YScIn2N4 (C2/m)
functional: DFT-PBEsol
compression modulus: 181 GPa

VMoN$_2$ (P$\bar{6}$, hexagonal)
functional: DFT-PBEsol
compression modulus: 370 GPa

GaInZnSe$_2$STe (P1, triclinic)
functional: DFT-PBEsol
V/N: 26 A^3/atom

AuV$_2$C (R3m, rhombohedral)
functional: SOGGA
density of electronic states g(E) within roughly 0.2 eV on either side of the Fermi level: 0.635 states/eV per atom
mean Fermi velocity ⟨v$_F$⟩: 3.010 10⁵ m/s

AgLi$_2$SbS$_4$ (I$\bar{4}$2m, tetragonal)
functional: DFT-PBEsol
remark: doubtful
harmonic average of the effective mass of holes over crystal directions: 0.649 m₀

Be$_2$Cs$_2$PAs (P$\bar{6}$m2, hexagonal)
functional: DFT (r2SCAN)
remark: doubtful: two programs disagree under PBEsol
c-axis lattice thermal conductivity at 300 K: 2.502 W m⁻¹ K⁻¹

VMg$_4$O$_5$ (I4/m, tetragonal)
functional: hybrid DFT (HSE06)
remark: not the ground state
lowest ω$_{opt}$(Γ) (< 0 if imaginary): 270.3 cm⁻¹

Ni$_2$HfB$_2$ (I4/mmm, tetragonal)
functional: rMS-RPBEl
E$_{form}$: -0.7 eV atom⁻¹

Bi$_2$BaS$_2$O$_4$ (C2, monoclinic)
functional: SevenNet-0 (machine-learned potential)
E$_{form}$: -1.0 eV atom⁻¹

Mg5CdPt4Au2 (I4/mmm), at 5 GPa
functional: OFR2
density of electronic states g(E) within roughly 0.4 eV on either side of the Fermi level: 0.238 states/eV per atom

Hf4SbAs3Bi4 (I4mm)
functional: revTPSS
remark: doubtful
density of electronic states g(E) within roughly 0.4 eV on either side of the Fermi level: 0.233 states/eV per atom

Ga$_6$InP$_7$ (Imm2, orthorhombic), (001) biaxial strain, ε = +2.4%
functional: DFT (r2SCAN)
calculated band gap: 1.5 eV

Zr$_2$Hf$_3$Sc (P$\bar{6}$2m, hexagonal)
functional: DFT (r2SCAN)
bulk resistivity at room temperature: 42 micro-ohm cm

InNi$_2$Sb (P$\bar{6}$m2, hexagonal)
functional: DFT-PBEsol
C$_{13}$: 91.74 GPa
C$_{33}$: 194.4 GPa
C$_{44}$: 80.36 GPa
orientationally averaged unscreened plasma frequency: 6.311 eV
ω$_p$ (basal plane): 7.155 eV
Drude plasma energy ħω_p along the c axis: 4.134 eV

Al$_3$InP$_2$Sb$_2$ (Cm, monoclinic)
functional: hybrid DFT (HSE06)
a: 15.34 Å
unit-cell parameter b: 4.193 Å
c lattice constant: 7.220 Å
crystal density: 4.025 g cm⁻³
average nearest-neighbor distance: 2.477 Å
cell angle beta (conventional cell): 117.1 °

copper gallium sulfide (R$\bar{3}$m, rhombohedral)
functional: DFT (r2SCAN)
V/N: 19 A^3/atom
experiment: CuGaS2 (I-42d): volume 18.75 Å³/atom (diffraction)

MnP-type palladium monosilicide (Pnma, orthorhombic), (001) biaxial strain, ε = -3%
functional: optB88-vdW
V/N: 15 A^3/atom
experiment: unstrained PdSi (Pnma): volume 14.65 Å³/atom (diffraction)

La2YMoO6 (P1)
functional: DFT (r2SCAN)
remark: not the ground state
V/N: 16 A^3/atom

Ni$_2$BaAs$_2$ (P$\bar{3}$m1, trigonal)
functional: PET-OMat-S (machine-learned potential)
remark: without LO-TO splitting
ω$_{max}$(Γ): 263 cm⁻¹
experiment: Ni2BaAs2 (tetragonal ThCr2Si2-type, I4/mmm): highest zone-centre phonon 235.2 cm⁻¹ (single crystal, 300 K, polarised Raman scattering)

CdMg$_3$TeS$_3$ (R3m, rhombohedral), uniaxial ε_[11$\bar{2}$0] = +1%, ε$_⊥$ = 0
functional: DFT (r2SCAN)
energy relative to the unstrained structure: 0.657 meV atom⁻¹
uniaxial normal stress (compression negative): 0.810 GPa

Zn$_6$TiSc$_2$ (P6/mmm, hexagonal)
functional: DFT-PBEsol
density of electronic states g(E) within roughly 0.2 eV on either side of the Fermi level: 0.735 states/eV per atom
spin polarization P close to the Fermi level: -9.01 %
arithmetic mean of the Voigt and Reuss shear moduli: 65.42 GPa
aggregate Young's modulus Y (VRH): 160.0 GPa
C$_{11}$: 214.2 GPa
C$_{12}$: 52.86 GPa

Co$_4$RhNb (F$\bar{4}$3m, cubic)
functional: DFT-PBEsol
density of electronic states g(E) within roughly 0.2 eV on either side of the Fermi level: 1.576 states/eV per atom
spin polarization P close to the Fermi level: -62.96 %
largest local magnetic moment (spin contribution): 1.400 μ_B

yttrium tantalate (I4$_1$/amd, tetragonal)
functional: DFT-PBEsol
lowest ω$_{opt}$(Γ) (< 0 if imaginary): 85.70 cm⁻¹
direction-averaged optical dielectric constant: 3.950
average lattice thermal conductivity at 300 K: 2.869 W m⁻¹ K⁻¹
300 K lattice thermal conductivity (LTC) transverse to the c axis: 2.758 W m⁻¹ K⁻¹
c-axis lattice thermal conductivity at 300 K: 3.092 W m⁻¹ K⁻¹
isotopically pure lattice thermal conductivity κ$_{pure}$ at 300 K, averaged over x, y and z: 2.870 W m⁻¹ K⁻¹

CaNaAsO$_4$ (I$\bar{4}$, tetragonal)
functional: DFT-PBEsol
lowest ω$_{opt}$(Γ) (< 0 if imaginary): 108.1 cm⁻¹
direction-averaged optical dielectric constant: 2.533
orientationally averaged refractive index in the long-wavelength limit: 1.592
extraordinary minus ordinary refractive index: 0.066